[DFT (PBEsol)] Mg2O3Zn (space group Immm), -1.6% biaxial strain in the (010) plane: energy relative to the unstrained cell = 5.158 meV/atom, mean in-plane stress, positive in tension = -5.459 GPa
[DFT (PBEsol)] GaS, two-dimensional (2D) nanosheet, +1.5% biaxial strain in its plane: electron affinity = 4.01 eV
[MACE-MPA-0 (machine-learned potential)] BiH6Na (space group R-3), +0.75% biaxial strain in the (0001) plane: volume = 14.5 Å³/atom
[DFT-LDA] C54-Si2Ti, +1% biaxial strain in the (001) plane: lattice constant a = 4.780 Å, lattice constant b = 8.219 Å, lattice constant c = 8.428 Å, density = 4.173 g/cm³, mean distance to the nearest neighbour = 2.513 Å, shortest distance from Ti to its first shell of neighbours = 2.522 Å [observed: Si2Ti (Fddd): a = 4.8, b = 8.268, c = 8.552 Å (diffraction, on the paper's own axes); unstrained Si2Ti (orthorhombic, Fddd): density = 4 g/cm³]
[CHGNet 0.3.0 (machine-learned potential)] V (space group Im-3m): bulk modulus = 161 GPa [observed: bulk modulus = 162 GPa]
[DFT-LDA] ClINi (space group R3m), at 2 GPa: largest spin moment on one atom = 1.083 μB
[optB88-vdW] hcp Li (space group P63/mmc): lowest optical phonon at the zone centre (negative if imaginary) = 136.1 cm⁻¹
[DFT (PBE)] AuS2Sb (space group C2/m): lattice constant a = 7.016 Å, lattice constant b = 3.862 Å, lattice constant c = 7.347 Å, density = 7.224 g/cm³, mean distance to the nearest neighbour = 2.630 Å, β of the conventional cell = 117.8 °
[DFT (r2SCAN)] Al2O6SrTi (space group I-42m) (remark: without LO-TO splitting): highest zone-center phonon = 808 cm-1
[rev-vdW-DF2] WMo3Se2Te6 (space group P3m1), -3% uniaxial strain along [1-100]: mean transverse strain = 0.646 %
[PET-OMAD-S (machine-learned potential)] Sr2HfTiO6 (space group Fm-3m), +1% biaxial strain in the (001) plane: volume = 12.9 Å³/atom
[DFT (r2SCAN)] KLaO2 (space group R-3m): volume = 18.6 Å³/atom [observed: volume = 18.49 Å³/atom (diffraction)]
[SevenNet-0 (machine-learned potential)] AlAuMn3O8 (space group Cm) (remark: doubtful: it relaxed to a cell whose proportions differ from the given one's by over 8%; without LO-TO splitting): highest zone-center phonon = 664 cm-1
[DFT (PBEsol)] Ba2TeO5 (space group C2/c): electron effective mass = 0.50 m_e
[DFT (PBE)] goethite (FeHO2), spins alternating (010) planes: largest spin moment on one atom = 3.665 μB, energy relative to the ferromagnetic start = -430.8 meV per Fe atom [observed: FeHO2 (α (goethite), Pnma): ordered moment = 4 μB (for Fe)]
[HSE06@PBE] AlIn2Sb3 (space group I-4m2), +0.5% biaxial strain in the (001) plane: calculated band gap = 0.75 eV
[DFT-LDA] rock-salt RbBr (space group Fm-3m), +3% biaxial strain in the (110) plane: volume = 39.0 Å³/atom [observed: unstrained RbBr (Fm-3m): volume = 40.65 Å³/atom (diffraction)]
[PBE+D4] BiKO2 (space group R-3m): volume = 17.7 Å³/atom [observed: BiKO2 (C2/c): volume = 18.92 Å³/atom (diffraction)]
[DFT (PBE)] Ge2Sc2Se5 (space group P-3m1): hole mass (harmonic mean over directions) = 0.748 m_e
[DFT-LDA] C6Cs2IrLiN6 (space group Fm-3m): hole mass (harmonic mean over directions) = 2.137 m_e
[DFT (PBEsol)] AlFeLa2O6 (space group I4/m) (remark: doubtful): density of states within about 0.2 eV of the Fermi level = 0.500 states/eV per atom, spin polarisation near the Fermi level = -100 %, largest spin moment on one atom = 0.879 μB
[SevenNet-0 (machine-learned potential)] MnRhCd2 (space group Fm-3m): volume = 17.3 Å³/atom
[DFT (PBEsol)] Li2Pd7Pt7 (space group C2), +1% biaxial strain in the (001) plane: longest distance from Pd to its first shell of neighbours = 2.763 Å, strain normal to the (001) plane = -0.815 %
[HSE06@PBE] Cs2Li2O4Si (space group P-1), -3.6% biaxial strain in the (100) plane, other dimensions held: calculated band gap = 5.91 eV
[hybrid DFT (HSE06)] CuLaS2 (space group P21/c), +2% uniaxial strain along [010]: calculated smallest direct gap = 2.123 eV
[DFT (PBE)] CuNiSn2 (space group Pmma): calculated band gap = 0.00 eV
[rev-vdW-DF2] C (space group Fmmm), +1% uniaxial strain along [100]: volume = 8.9 Å³/atom [observed: unstrained C (Fmmm): volume = 8.74 Å³/atom (diffraction)]
[vdW-DF-C09] marcasite-type RuSb2 (space group Pnnm), -1.2% biaxial strain in the (001) plane: energy relative to the unstrained cell = 6.634 meV/atom, mean in-plane stress, positive in tension = -4.149 GPa
[DFT (PBE)] Zr3NbN4 (space group Imma): density of states within about 0.4 eV of the Fermi level = 0.405 states/eV per atom, energy relative to the P4/mmm order = 0.456 meV/atom
[DFT (PBE)] L10 PtZn, -3.6% biaxial strain in the (001) plane (remark: doubtful): energy relative to the unstrained cell = 23.57 meV/atom
[PET-OMat-S (machine-learned potential)] Ag3Cd (space group P63/mmc): volume = 18.6 Å³/atom
[DFT (PBE)] N5Sc4Y (space group R-3m): bulk modulus = 188 GPa